First-principles data

[SevenNet-l3i5 (machine-learned potential)] Co3SSeSn2 (R3m, #160): V/N = 16.5 Å^3/atom
[PET-OMat-S (machine-learned potential)] Mo2NbW (Cmm2, #35): V/N = 16.4 Å^3/atom
[PBE] P8Ru6V7 (P6/m, #175): V/N = 13.4 Å^3/atom
[PBE] Na2CO3 (C2/m), +1.2% biaxial strain in the (100) plane: V/N = 12.2 Å^3/atom; vs expt.: unstrained Na2CO3 (C2/m): volume 11.39 Å³/atom (110 K, diffraction)
[SevenNet-l3i5 (machine-learned potential)] VGeSi (Fdd2): V/N = 13.8 Å^3/atom
[PBE] HfSi8Ti3 (Amm2, #38): V/N = 14.9 Å^3/atom
[PBE+D3(BJ)] In3SSeTe (Cm, #8), at a pressure of 3 GPa: V/N = 27.9 Å^3/atom
[PBE] Er5Ni2In (I4/mcm): V/N = 24.0 Å^3/atom
[r2SCAN] K2O6SbTa (Fm-3m, #225), at a pressure of 9 GPa: V/N = 12.1 Å^3/atom
[PBEsol] oldhamite (CaS): V/N = 22.4 Å^3/atom; vs expt.: volume 23.03 Å³/atom (diffraction)
[revPBE+D3(BJ)] BiLa2MgO6 (R-3, #148), at a pressure of 8 GPa: V/N = 13.5 Å^3/atom
[r2SCAN] NbP2Ta (Imm2, #44), +1.5% isotropic strain within the (001) plane: V/N = 16.1 Å^3/atom